* LiDyTi2O6 in R3: HSE06 (remark: 4f levels left out) calculated E_g (direct) 4.83 eV
* Y2(CO3)2(SO4) in C2: r²SCAN, static, by perturbation theory powder-averaged static SHG coefficient 2.74 pm/V, maximum static SHG coefficient for parallel polarizations 4.16 pm/V
* ZnIBr2Cl in C2/c: r²SCAN+rVV10 ΔE_f -0.7 eV atom⁻¹
* BaAg4Te3 in Cm: r²SCAN+rVV10 mean atomic volume 28 Å^3/atom
* SnBrF in Aem2: r²SCAN+rVV10 calculated density 5.27 g cm⁻³, energy above the lowest-energy combination of other phases 14 meV atom⁻¹, cohesive energy (E_coh) 3.59 eV atom⁻¹
* Na3VO4 in I-42m: r²SCAN, of the electrons alone, at long wavelengths index of refraction (n) 1.663, double refraction 0.004
* Lu2IrPd in I4/mmm: r²SCAN calculated bandgap energy 0.0 eV
* LiLaTa2O7 in I-4m2: r²SCAN mean atomic volume 14 Å^3/atom
* LiBaBi in P6_3/mmc: r²SCAN+rVV10 calculated bandgap energy 0.9 eV
* CrB-type VB in Cmcm: PBE calculated density 5.65 g cm⁻³, energy above the lowest-energy combination of other phases -53 meV atom⁻¹, cohesive energy (E_coh) 6.67 eV atom⁻¹, density of states at the Fermi level 0.31 per eV per atom; vs experimental value: density = 5.44 g/cm³ (CrB type, pycnometry)
* LaMgAsI2 in P3m1: r²SCAN+rVV10 calculated density 4.94 g cm⁻³, energy above the lowest-energy combination of other phases 64 meV atom⁻¹, cohesive energy (E_coh) 3.81 eV atom⁻¹
* LiCH3S in P2_1/m: r²SCAN+D4 minimum splitting between the top two valence bands near the VBM 0.00 eV, hole effective mass in the lightest direction 1.09 m₀, m_h* along the heaviest direction 5.41 m₀, splitting between the top two valence bands at the VBM 0.09 eV, maximum-to-minimum intralayer m_h* ratio 2.9, lightest in-plane hole effective mass 1.09 m₀
* Li2CaTl in Fm-3m: r²SCAN spectral width of the hyperbolic region 0.00 eV, C* value in CIELAB colour space 4, L* 73, a* (redness/greenness) 1, b* color value (+ yellow, − blue) -4, lowest plasma energy E_p over electric-field directions 4.16 eV
* SrGa2Te4 in I-4: HSE06 calculated bandgap energy 2.4 eV; vs experimental value: SrGa2Te4 (I4/mcm): band gap = 0.93 eV (powder, 295 K, diffuse reflectance)
* InAlSiO4 in R3c: r²SCAN calculated density 3.35 g cm⁻³, cohesive energy (E_coh) 5.81 eV atom⁻¹
* Sr2GaGeN in P21/m: HSE06 total magnetic moment per atom 0.0 Bohr magnetons per atom
* BaPdPtIn2 in I4mm: LDA calculated bandgap energy 0.0 eV
* Sn3Se2S4 in C2/m: r²SCAN+rVV10 energy above the lowest-energy combination of other phases 6 meV atom⁻¹
* NbO2(ClO2) in Cc: r²SCAN+rVV10 ΔE_f -1.5 eV atom⁻¹
* LaCuAsI in P-3m1: HSE06 calculated E_g (direct) 1.86 eV
* MoAu2 in P6/mmm: r²SCAN maximum magnetic moment on an individual atom 1.79 μ_B, μ_0M 0.00 T, Fermi-level spin polarization magnitude 0.0 %, energy of the lowest non-ferromagnetic order relative to the ferromagnetic state -99 meV per magnetic atom
* SrSn2P2 in P-3m1: HSE06 ΔE_f -0.5 eV atom⁻¹
* Na2MgGeS4 in I-4: rev-vdW-DF2 ΔE_f -1.0 eV atom⁻¹
* BaAgGa in P-6m2: r²SCAN+rVV10 ΔE_f -0.3 eV atom⁻¹